First-principles data

Task: estimate the HSE06 result for the (10-10) surface plane of Ir1 Na1 S2 (P-3m1) (15.7 Å film).
Answer: average nearest-neighbor distance 2.468 Å, z_max − z_min of the slab's atomic positions 14.42 Å and shortest interatomic contact 2.259 Å

Q: What does PBEsol give for the (11-20) surface plane of Ag1 Ir1 La2 (R-3m) (8.4 Å film)?
A: The average DOS within approximately ±0.2 eV of the Fermi level is 0.533 states/eV per atom.

Task: estimate the r2SCAN result for the (110) surface plane of Ru1 Sc2 Sn1 (P4/mmm) (9.1 Å film).
Answer: surface energy 1.44 J/m2

Task: estimate the HISS result for Hf (Im-3m).
Answer: mean atomic volume 23.3 Å3/atom
Measurements on Hf (P63/mmc) find a volume of 22.38 Å³/atom (diffraction).

Task: estimate the PBEsol result for Cs1 Hg1 Se3 Y1 (Cmcm).
Answer: calculated min. direct gap 1.416 eV
Measurements on it find a band gap of 2.54 eV (single crystal, (001) face, single-crystal optical absorption).

Q: What does HSE06 give for a neutral W-on-Ta antisite (3-fold site) in Ta2NbWC3 (R3m) (28-atom cell, from the pure elements) (remark: doubtful: it includes the strain energy of another functional's geometry)?
A: The energy of formation is 1.05 eV.

Task: estimate the r2SCAN result for Al4 As1 Ga6 N3 P6 (C2).
Answer: mean atomic volume 17.2 Å3/atom

Q: What does HSE06 give for the (001) surface plane of Co8 Ga1 (I4/mmm) (3.5 Å film) (remark: doubtful: the cells may be in different spin or electronic states, so their differences needn't come from the stated change)?
A: The average DOS within approximately ±0.2 eV of the Fermi level is 0.108 states/eV per atom, the spin polarization around the Fermi energy is 99.43 % and the largest on-site spin moment is 2.121 μ_B.

Q: What does HSE06 give for magnesium germanium phosphide (MgGeP2) (Fdd2)?
A: The mean atomic volume is 21.9 Å3/atom.

Task: estimate the HSE06 result for the (010) surface of CaHOAt (C2/m) (6.2 Å film).
Answer: calculated E_gap 4.12 eV

Q: What does PBEsol+SOC give for Al6 Co5 Fe1 (Cmmm)?
A: The average DOS within approximately ±0.4 eV of the Fermi level is 0.433 states/eV per atom.

Q: What does HSE06 give for a neutral In vacancy (site 3 of 6) in a sheet of In6Ga2TeSe7 (32-atom cell)?
A: The calculated maximum gap around the Fermi energy is 1.261 eV and the calculated ε(lowest unoccupied) − ε(highest occupied) is 0.000 eV.

Task: estimate the r2SCAN result for the (001) surface of TiSnS4 (P21/c) (9.1 Å film).
Answer: ionization potential (IP) 5.50 eV

Task: estimate the r2SCAN result for Ge1 O12 Si3 Zn4 (R3).
Answer: electron effective mass m* 0.32 m0

Q: What does r2SCAN give for Sb substituting for Mg (site 1 of 3) in Mg3MoO6 (R3) (1 in 21) (remark: doubtful)?
A: The largest on-site spin moment is 0.540 μ_B.

Q: What does HSE06 give for the point defect Ge_{Sb} in Cu1 Sb3 Ti5 (P6_3/mcm) (1 in 12)?
A: The substitution energy is -0.05 eV.